Computed values

| crystal | space group | case | theory | remark | work function φ [eV] | expt. |
|---|---|---|---|---|---|---|
| Hf2CO(10-10) surface | R-3m, no. 166 | 5.6 Å thick film | DFT (PBE) | - | 4.03 | - |
| delta′-niobium nitride(10-10) surface | - | 10.2 Å thick film | DFT (PBE) | - | 3.53 | NbN (phase not stated): work function = 3.92 eV |
| CsCl-type ruthenium aluminide(110) surface | - | 6.3 Å thick film | r2SCAN meta-GGA | - | 4.74 | - |
| ordered FeS0.5Se0.5 | P4mm, no. 99 | freestanding sheet, 3-layer stack | DFT-LDA | doubtful | 5.05 | - |
| Ta2PdS6 | C2/m, no. 12 | freestanding sheet, number of layers: 1 | rSCAN | - | 5.65 | - |
| PbO-type iron telluride | - | freestanding sheet, 4-layer stack | rev-vdW-DF2 | - | 4.54 | FeTe (P4/nmm): work function = 4.43 eV (film, 10 layers, (001) face, UPS) |
| trigonal tellurium(0001) surface | P3121, no. 152 | 10.0 Å thick film | r2SCAN meta-GGA | - | 4.44 | Te (P3121): work function = 4.7 eV (contact potential) |
| SnCuO2 | P4mm, no. 99 | freestanding sheet, number of layers: 1 | DFT-LDA | doubtful | 5.38 | - |
| rock salt scandium nitride(001) surface | - | 11.3 Å thick film | DFT-LDA | - | 3.80 | - |
| NbMo2(10-10) surface | P-3m1, no. 164 | 11.6 Å thick film | WC | - | 4.07 | - |
| fluorite-type platinum dialuminide(111) surface | Fm-3m, no. 225 | 6.8 Å thick film | RPBE | - | 3.99 | - |
| Ge3H | - | sheet | DFT-LDA | - | 4.49 | - |
| TiTaSi4(010) surface | Amm2, no. 38 | 3.6 Å thick film | AM05 | - | 4.49 | - |
| Mo3InSe3(10-10) surface | P63/m, no. 176 | 15.2 Å thick film | DFT (PBE) | doubtful | 3.87 | - |
| ordered Zr0.5Ti0.5Si(010) surface | Pmc21, no. 26 | 15.4 Å thick film | DFT (PBE) | - | 3.73 | - |
| TiSnSSe3 | Pm, no. 6 | freestanding sheet, 2-layer stack | rev-vdW-DF2 | doubtful | 5.91 | - |